Calculated properties

CuIr [P4/mmm] by TPSS -> volume 13 Å³ per atom
tetragonal InAlP$_2$ [P-4m2, no. 115], in the GaAlP$_2$ lattice by DFT (LDA) -> hole mass (harmonic mean over directions) 0.274 m_e
YGaN2 [P3m1], -3% biaxial strain in the (0001) plane, other dimensions held by DFT-PBEsol -> mean distance to the nearest neighbour 1.986 Å, shortest distance from Y to its first shell of neighbours 2.120 Å, longest distance from Y to its first shell of neighbours 2.269 Å
PtAg2 [P-3m1] by DFT-PBEsol -> resistivity times mean free path, ρλ (in the basal plane) 8.007 10⁻¹⁶ Ω m², resistivity times mean free path, ρλ (along c) 14.24 10⁻¹⁶ Ω m²
ScAuO2 [P63/mmc], on the lattice of ScAgO2 by DFT-PBEsol (remark: doubtful) -> mean distance from the Au site to its 2 nearest neighbours 2.046 Å
C15 ZrZn$_2$ [Fd-3m, no. 227], -2% [001] uniaxial strain by DFT-PBEsol -> resistivity from phonons at 300 K (in the basal plane) 69.80 μΩ cm, resistivity from phonons at 300 K (along c) 70.95 μΩ cm, electrons' mean free path at 300 K 1.683 nm
cubic Hf$_3$NbC$_4$ [Pm-3m, no. 221] by PET-OMAD-S (machine-learned potential) -> bulk modulus 248 GPa
tetragonal InAl$_2$P$_2$As [I-4m2, no. 119], ε$_{biax}$ = -3% in the (001) plane by GFN1-xTB (tight binding) -> energy relative to the unstrained cell 10.33 meV/atom, mean in-plane stress, positive in tension -2.514 GPa
TaMoN2 [P-6m2] by DFT-PBEsol -> elastic Debye temperature 614.1 K
trigonal HfZrCO [P3m1, no. 156], in the HfZrCN lattice by DFT-PBE -> theoretical band gap 0.0 eV
Al2SbAs [P-4m2] by DFT (LDA) -> energy of mixing from AlAs and AlSb in the F-43m structure 32.33 meV/atom
trigonal Y$_3$CuAu$_2$ [P-3m1, no. 164] by DFT-PBE -> volume 23 Å³ per atom
pyrite-type AuSb$_2$, external pressure of 8 GPa by DFT (LDA) -> density of states within about 0.4 eV of the Fermi level 0.373 states/eV per atom
Ti2CuAl [I4/mmm] by PET-MAD-S 1.6 (machine-learned potential) -> formation energy -0.3 eV per atom
MoB2 [P63/mmc] by DFT-PBEsol -> volume 9 Å³ per atom; vs measured: MoB2 (P6/mmm): volume = 8.36 Å³/atom (diffraction)
tetragonal BeCu$_2$S$_2$ [I4/mmm, no. 139] by PET-OMat-S (machine-learned potential) -> volume 15 Å³ per atom
cubic Hf$_3$TiN$_4$ [Pm-3m, no. 221] by PET-OMat-S (machine-learned potential) -> volume 11 Å³ per atom
ZnO by GW (G0W0 from PBE) -> theoretical band gap 1.9 eV; vs measured: band gap = 3.37 eV (300 K)
hexagonal NbGa$_2$ [P6/mmm, no. 191] by DFT-PBEsol -> volume 16 Å³ per atom
cubic CdS [F-43m, no. 216] by LDA (VWN) (remark: doubtful: it includes the strain energy of another functional's geometry) -> energy relative to the wurtzite structure 0.94 meV/atom
KF [Fm-3m], -1% biaxial strain in the (001) plane by PET-OMat-S (machine-learned potential) -> energy relative to the unstrained cell 0.863 meV/atom, mean in-plane stress, positive in tension -0.718 GPa
C15 YIr$_2$ [Fd-3m, no. 227] by DFT-PBEsol -> electron-phonon coupling constant λ 0.311, electrons' mean free path at 300 K 4.039 nm
AlN, ε$_{biax}$ = -1% in the (0001) plane by GLLB-SC -> electron effective mass 0.33 electron masses
CaC2-type LaC$_2$, ε$_{biax}$ = +2.4% in the (001) plane by DFT-r2SCAN -> density of states within about 0.2 eV of the Fermi level 0.342 states/eV per atom, mean Fermi velocity 7.310 10⁵ m/s, Drude plasma energy (mean over directions) 5.528 eV, Drude plasma energy (in the basal plane) 4.976 eV, Drude plasma energy (along c) 6.491 eV, resistivity times mean free path, ρλ (mean over directions) 13.26 10⁻¹⁶ Ω m²
tetragonal SrC2 [I4/mmm], +2% uniaxial strain along [110] by CHGNet 0.3.0 (machine-learned potential) -> energy relative to the unstrained cell 0.846 meV/atom, uniaxial stress, positive in tension 0.672 GPa
Li2CN2 [I4/mmm], +3.6% shear strain between [100] and [001] by PET-MAD-S 1.6 (machine-learned potential) -> mean lattice thermal conductivity at 300 K 15.11 W/(m K), lattice thermal conductivity across the c axis at 300 K 16.87 W/(m K), lattice thermal conductivity along the c axis at 300 K 11.60 W/(m K), mean lattice thermal conductivity at 300 K with a single isotope of each element 15.38 W/(m K)
CaMg2Bi2 [P-3m1] by GW (G0W0 from PBE) -> theoretical band gap 1.1 eV
trigonal C1 Mo1 N2 Ti2 [P3m1] by DFT-r2SCAN -> formation energy -1.2 eV per atom
B2 AuY by DFT-r2SCAN -> volume 23 Å³ per atom; vs measured: volume = 22.54 Å³/atom (diffraction)
hexagonal ReB$_2$, +0.5% [0001] uniaxial strain by DFT-PBEsol -> mean transverse strain -0.072 %
rock-salt NbC [Fm-3m, no. 225], +2.4% [110] uniaxial strain by RPBE -> density of states within about 0.2 eV of the Fermi level 0.386 states/eV per atom, mean Fermi velocity 7.719 10⁵ m/s, Drude plasma energy (mean over directions) 7.287 eV, resistivity times mean free path, ρλ (mean over directions) 7.342 10⁻¹⁶ Ω m², energy relative to the unstrained cell 9.331 meV/atom, uniaxial stress, positive in tension 10.69 GPa
alpha-NiS [P6$_3$/mmc, no. 194] by DFT (LDA) -> volume 12 Å³ per atom; vs measured: volume = 13.60 Å³/atom (diffraction)